First-principles data

Within RPBE, orthorhombic osmium diboride in #59 is found to have a bulk elastic modulus of 302 GPa. Measurements on OsB2 (Pmmn) find a bulk modulus of 343 GPa (equation of state). fcc iridium in #225 was studied in revTPSS, where its bulk elastic modulus equals 395 GPa. Measurements on Ir (Fm-3m) find a bulk modulus of 364 GPa.